Simulation summary

With PET-MAD-S 1.6+D3(BJ) (machine-learned potential), we obtain for N3 Rb1 (#123) a ΔEf of -0.3 eV atom⁻¹. In experiments on N3 Rb1 (I4/mcm), the formation enthalpy is -0.4184 kJ/mol, or -0.001084 eV/atom (298 K, tabulated standard enthalpy of formation).

With MS2, we obtain for L21 HfRh2In (remark: doubtful: it includes the strain energy of another functional's geometry) a ΔEf of -0.8 eV atom⁻¹.

Calculations on Al2 Ba3 Si2 (#71) with r2SCAN yield a ΔEf of -0.5 eV atom⁻¹.

Calculations on Cl1 F3 Sr2 (#224) with PBEsol yield a ΔEf of -3.4 eV atom⁻¹.